{"compound": "Rb2UBr6", "space_group": "Fm-3m", "system": "(001) in-plane biaxial strain of +3%", "method": "PET-OMat-S (machine-learned potential)", "volume [Å³/atom]": 40.5}
{"compound": "Pb2CdSnTe4", "space_group": "I4/mmm", "method": "DFT-PBEsol", "formation energy [eV/atom]": -0.31}
{"compound": "ZrPt2Se6", "space_group": "P-31m", "method": "MS-PBEl", "remark": "doubtful: it includes the strain energy of another functional's geometry", "formation energy [eV/atom]": -0.62}
{"compound": "La3CuN3", "space_group": "P4/mmm", "method": "DFT-HSE06", "lowest optical phonon at the zone centre (negative if imaginary) [cm⁻¹]": 92.18}
{"compound": "KCo2Se2", "space_group": "I4/mmm", "lab value": "ordered moment = 0.6 μB (for Co, powder neutron diffraction)", "method": "DFT (LDA)", "density of states within about 0.2 eV of the Fermi level [states/eV per atom]": 0.873, "spin polarisation near the Fermi level [%]": 27.65, "largest spin moment on one atom [μB]": 0.635, "magnetocrystalline anisotropy (positive for an easy axis) [meV/atom]": -0.172, "magnetocrystalline anisotropy per volume (positive for an easy axis) [MJ/m³]": -1.535, "orbital moment of the most magnetic element [μB]": 0.017}
{"compound": "Ni2Co5Cu", "space_group": "Cmmm", "method": "DFT (LDA)", "bulk modulus [GPa]": 254}
{"compound": "C5H5ClIN", "space_group": "P21/m", "system": "-0.75% uniaxial strain along [001]", "method": "HSE06+D3", "lattice constant a [Å]": 6.933, "lattice constant b [Å]": 6.593, "lattice constant c [Å]": 8.434, "density [g/cm³]": 2.133, "mean distance to the nearest neighbour [Å]": 1.242, "shortest distance from N to its first shell of neighbours [Å]": 1.047}
{"compound": "cubic perovskite KTaO3", "system": "biaxially strained by +2% in the (110) plane, cell otherwise fixed", "method": "DFT-HSE06", "remark": "doubtful", "hole mass (harmonic mean over directions) [m_e]": 1.442}
{"compound": "Hf5Hg4Al", "space_group": "P4/mmm", "method": "MS-B86bl", "calculated band gap [eV]": 0.00}
{"compound": "VOBr2", "space_group": "Immm", "system": "↑↓↑↓ spin stacking of (001) planes", "method": "r2SCAN+D3(BJ)", "calculated band gap [eV]": 0.27}
{"compound": "Pb3SeSTe", "space_group": "C2/c", "method": "SCAN", "calculated smallest direct gap [eV]": 0.496}
{"compound": "Ta5NbMo6", "space_group": "Immm", "system": "biaxially strained by -4.5% in the (100) plane, cell otherwise fixed", "method": "DFT (LDA)", "density of states within about 0.4 eV of the Fermi level [states/eV per atom]": 0.599}
{"compound": "MgZnSe2", "space_group": "P3m1", "method": "DFT-PBEsol", "electron effective mass [m_e]": 0.13}
{"compound": "CeZnIn", "space_group": "P6_3/mmc", "method": "DFT-r2SCAN", "remark": "doubtful: it includes the strain energy of another functional's geometry", "formation energy [eV/atom]": -0.43}
{"compound": "Lu2NiO4", "space_group": "Fmmm", "method": "HISS", "magnetic moment [μB/atom]": 0.00}
{"compound": "Zn5SeTe4", "space_group": "I-4", "method": "evGW0@r2SCAN", "calculated band gap [eV]": 2.47}
{"compound": "Zr6CrAs2", "space_group": "P-62m", "system": "pressure: 10 GPa", "method": "DFT-PBEsol", "density of states within about 0.2 eV of the Fermi level [states/eV per atom]": 0.730}
{"compound": "CaScAu2Ge2", "space_group": "P-3m1", "method": "MACE-MPA-0 (machine-learned potential)", "elastic constant C44 [GPa]": 30.12, "Poisson's ratio (Hill average)": 0.289, "longitudinal speed of sound in a polycrystal [km/s]": 3.721, "transverse speed of sound in a polycrystal [km/s]": 2.026, "elastic Debye temperature [K]": 246.3}
{"compound": "InAlSb2", "space_group": "R3m", "system": "(0001) in-plane biaxial strain of -2%", "method": "DFT-r2SCAN", "lattice constant a [Å]": 4.411, "lattice constant c [Å]": 22.32, "density [g/cm³]": 5.104, "mean distance to the nearest neighbour [Å]": 2.697, "shortest distance from Al to its first shell of neighbours [Å]": 2.665, "longest distance from Al to its first shell of neighbours [Å]": 2.688}
{"compound": "YBiIn2O6", "space_group": "P-6m2", "method": "r2SCANh", "calculated band gap [eV]": 2.14}
{"compound": "Na3AsS4", "space_group": "Pmn2_1", "method": "DFT-PBEsol", "electron effective mass [m_e]": 0.59}
{"compound": "CaAu4P2", "space_group": "R-3m", "method": "vdW-DF3-opt2", "density of states within about 0.2 eV of the Fermi level [states/eV per atom]": 0.172}
{"compound": "Si5GeSn4", "space_group": "R3m", "system": "(10-10) in-plane biaxial strain of +0.5%", "method": "DFT-r2SCAN", "density of states within about 0.2 eV of the Fermi level [states/eV per atom]": 0.019, "energy relative to the unstrained cell [meV/atom]": 0.528, "mean in-plane stress, positive in tension [GPa]": 0.712}
{"compound": "demicheleite-(I) (BiSI)", "method": "r2SCAN+D4", "electron effective mass [m_e]": 0.36}
{"compound": "Cu2MgGeTe4", "space_group": "I-4", "method": "MACE-MPA-0+D3(BJ) (machine-learned potential)", "volume [Å³/atom]": 28.1}
{"compound": "alpha-oxygen (O)", "system": "pressure: 1.5 GPa", "method": "HISS", "magnetic moment [μB/atom]": 1.00}
{"compound": "Sr2BiSbO6", "space_group": "R-3", "system": "at 12 GPa", "method": "DFT-r2SCAN", "calculated smallest direct gap [eV]": 3.593}
{"compound": "Ca2HfO4", "space_group": "I4/mmm", "method": "RPA@r2SCAN", "formation energy [eV/atom]": -3.38}
{"compound": "Ti2Nb2CoAl7", "space_group": "Imm2", "method": "DFT-PBEsol", "formation energy [eV/atom]": -0.37}
{"compound": "D019 Ti3In", "space_group": "P6_3/mmc", "system": "(0001) in-plane biaxial strain of +1%", "method": "DFT-r2SCAN", "density of states within about 0.2 eV of the Fermi level [states/eV per atom]": 0.866, "energy relative to the unstrained cell [meV/atom]": 2.050, "mean in-plane stress, positive in tension [GPa]": 2.243}
{"compound": "Ag2MnSiSSe3", "space_group": "Cm", "method": "DFT (LDA)", "electron effective mass [m_e]": 0.94}
{"compound": "CsBi4Te6", "space_group": "C2/m", "system": "(100) in-plane biaxial strain of +1%", "lab value": "unstrained CsBi4Te6 (C2/m): band gap = 0.08 eV (approximate)", "method": "DFT-r2SCAN", "calculated band gap [eV]": 0.64}